With r2SCAN, we obtain for HfW3Si3Ge (Pm, No. 6) a D(E) averaged from about 0.2 eV below to about 0.2 eV above EF of 0.388 states/eV per atom.
With PBEsol, we obtain for stumpflite (PtSb) (P63/mmc before relaxation) an E_f of -0.4 eV per atom. As measured, PtSb (P63/mmc) has a formation enthalpy of -105 kJ/mol, or -0.545 eV/atom (298.15 K, direct synthesis calorimetry).
Calculations on ReMoS2Se2 (P3m1, No. 156) with rev-vdW-DF2 yield a mean atomic volume of 19 Å3/atom.
With PBEsol, we obtain for HfTi3Si4 (Pm, No. 6) (under uniaxial strain of -4.5% in the [100] direction, other dimensions fixed) a D(E) averaged from about 0.2 eV below to about 0.2 eV above EF of 0.260 states/eV per atom and a uniaxial stress (+ tensile, − compressive) of -16.62 GPa.
With PBEsol, we obtain for ScGaN2 (P4/mmm, No. 123) (in the ScAlN2 lattice) an isotropic shear modulus μ (Hill approximation) of 164.1 GPa, an E_Hill of 406.2 GPa, a c11 of 500.2 GPa, a c12 of 122.7 GPa, a c13 of 157.6 GPa and a c33 of 445.9 GPa.
With r2SCAN, we obtain for Mn2CoNiGe2 (P-6m2) (-1.5% biaxial strain in the (0001) plane) a D(E) averaged from about 0.2 eV below to about 0.2 eV above EF of 0.529 states/eV per atom, a degree of spin polarisation around EF of -32.01 % and a largest local magnetic moment (spin contribution) of 3.413 Bohr magnetons.
With PBEsol, we obtain for Ti3VC2N2 (R3m) a mean atomic volume of 9 Å3/atom.
With PBE, we obtain for MoNiSi (F-43m, No. 216) a theoretical density of 6.901 g cm⁻³, a mean nearest-neighbor separation of 2.426 Å, a unit-cell parameter a of 5.603 Å and an average distance from the Ni site to its 8 nearest neighbors of 2.426 Å.
Calculations on LaCo2B2 (I4/mmm, No. 139) (+1.6% (001) biaxial strain) with SevenNet-0 (machine-learned potential) yield a strain energy of 5.448 meV atom⁻¹ and a half-trace of the in-plane stress tensor (compression negative) of 4.010 GPa.
Calculations on zincblende LiBr with PBE+D3(BJ) yield a bulk modulus of 22 GPa. In experiments on LiBr (rocksalt, Fm-3m), the bulk modulus is 23.56 GPa (298 K, isothermal, from compiled elastic constants).
Calculations on Sb2As2Se3Te3 (Pm, No. 6) with PBE+D3(BJ) yield a distance from tellurium to the closest atom in its first coordination shell of 2.629 Å and a longest Te bond length in the first coordination shell of 3.265 Å.
With r2SCAN, we obtain for tetragonal PbTiO3 (P4mm) (remark: doubtful: it includes the strain energy of another functional's geometry) an E_f of -2.5 eV per atom. Experimentally, it has a formation enthalpy of -1195 kJ/mol, or -2.4765 eV/atom (298 K).
Calculations on a sheet of TaSe2 (+2.4% biaxial strain in its plane) with PBE+SOC yield an electron work function of 5.5 eV.
Calculations on Ag6Cr2O8BrCl (P4mm, No. 99) with LDA yield an E_f of -1.1 eV per atom.
With r²SCAN+D3(BJ), we obtain for InB3N4 (C2/m, No. 12) (in the GaB3N4 lattice) a mean nearest-neighbor separation of 1.557 Å and an average distance from the In site to its 3 nearest neighbors of 2.108 Å.
With r²SCAN+D3(BJ), we obtain for Ga7PAs6 (R3, No. 146) (in the In7PAs6 lattice) a calculated bandgap of 0.0 eV.
With r2SCAN, we obtain for VMoN2 (P-3m1, No. 164) (under uniaxial strain of +3% in the [0001] direction, other dimensions fixed) a mean nearest-neighbor separation of 2.117 Å, a distance from vanadium to the closest atom in its first coordination shell of 2.086 Å and a longest V bond length in the first coordination shell of 2.086 Å.
With PBE, we obtain for GaN (+1.5% (11-20) biaxial strain) a lowest zone-centre optic mode frequency (negative when imaginary) of 135.2 1/cm.
With r²SCANh, we obtain for Ga2AlN3 (P63mc, No. 186) (remark: doubtful: it includes the strain energy of another functional's geometry) an E − E(P3m1 order, 33% unlike pairs) of 0.187 meV atom⁻¹.
With MACE-MPA-0+D3(BJ) (machine-learned potential), we obtain for HfGeSi2O8 (I-4m2, No. 119) (+1.6% biaxial (001) strain at constant perpendicular cell length) a strain energy of 7.872 meV atom⁻¹ and a half-trace of the in-plane stress tensor (compression negative) of 7.356 GPa.
Calculations on Al4NPSb2 (R3m) (at 0.5 GPa) with r2SCAN yield a unit-cell parameter a of 3.928 Å, a lattice parameter c of 39.22 Å, a theoretical density of 3.769 g cm⁻³, a mean nearest-neighbor separation of 2.297 Å, a distance from phosphorus to the closest atom in its first coordination shell of 2.343 Å and a longest P bond length in the first coordination shell of 2.410 Å.
With LDA, we obtain for a freestanding sheet of ZnHgBr4 (+1.2% equibiaxial in-plane strain) an average electron effective mass of 0.43 m0.
With PBE+D3(BJ), we obtain for HfCl4 (P2/c, No. 13) (+2% [100] uniaxial strain) a longest Cl bond length in the first coordination shell of 2.645 Å and a strain averaged over the two transverse directions of -0.575 %.
With r2SCAN, we obtain for naquite (FeSi) (+0.8% (001) biaxial strain) a theoretical density of 6.453 g cm⁻³, a mean nearest-neighbor separation of 2.263 Å, a distance from silicon to the closest atom in its first coordination shell of 2.263 Å, a longest Si bond length in the first coordination shell of 2.752 Å and an out-of-plane strain ε⊥ for the (001) orientation of -0.499 %. Experiment gives unstrained FeSi (cubic, P213) a density of 6.1 g/cm³ (298 K).
With PBEsol, we obtain for KLiNb2O6 (R32, No. 155) (P = 4 GPa) an orientationally averaged effective hole mass (harmonic average) of 1.838 m0.
With PBEsol+D3(BJ), we obtain for AgInCuSn (Pm, No. 6) (remark: doubtful: it includes the strain energy of another functional's geometry) an E_f of 0.1 eV per atom.
With PET-MAD-S 1.6+D3(BJ) (machine-learned potential), we obtain for wurtzite AlN (P63mc) (on the lattice of GaN) an isotropic shear modulus μ (Hill approximation) of 121.3 GPa, an E_Hill of 283.7 GPa, a c11 of 324.6 GPa, a c12 of 70.84 GPa, a c13 of 46.81 GPa and a c33 of 311.1 GPa. Experimentally, unstrained AlN (P63mc) has a shear modulus of 137 GPa (ceramic, 298 K), a Young's modulus of 320 GPa (ceramic) and a C12 of 148.5 GPa (single crystal, 300 K). Experimentally, unstrained AlN (hexagonal, P63mc) has a C33 of 395 GPa (single crystal, 298 K). Experimentally, unstrained AlN (wurtzite, P63mc) has a C11 of 411 GPa (single crystal, Brillouin scattering) and a C13 of 99 GPa (298 K).
With PBEsol, we obtain for MoNi (P-6m2, No. 187) (remark: without LO-TO splitting) a highest phonon wavenumber at q = 0 (without LO–TO splitting) of 262 1/cm.
With PBEsol, we obtain for SrTiO3 (P4mm) (at 1.5 GPa) a volume change of -0.892 %.
With PBE, we obtain for NbP (Fm-3m, No. 225) (remark: doubtful: it includes the strain energy of another functional's geometry) an E − E(Pnma) of 257.1 meV atom⁻¹.
Calculations on Cd2MnS3 (Imm2) (+2.25% uniaxial strain along [010]) with PBEsol yield a unit-cell parameter a of 4.053 Å, a lattice constant b of 12.37 Å, a lattice parameter c of 5.597 Å, a theoretical density of 4.450 g cm⁻³, a mean nearest-neighbor separation of 2.429 Å and a distance from sulfur to the closest atom in its first coordination shell of 2.377 Å.
With PBE, we obtain for FeSi-type RuSi (P213, No. 198) an isotropic shear modulus μ (Hill approximation) of 100.6 GPa, an E_Hill of 259.9 GPa, a c44 of 135.4 GPa, an isotropic aggregate VS of 3.528 km/s and a Debye temperature from elastic wave velocities of 495.1 K.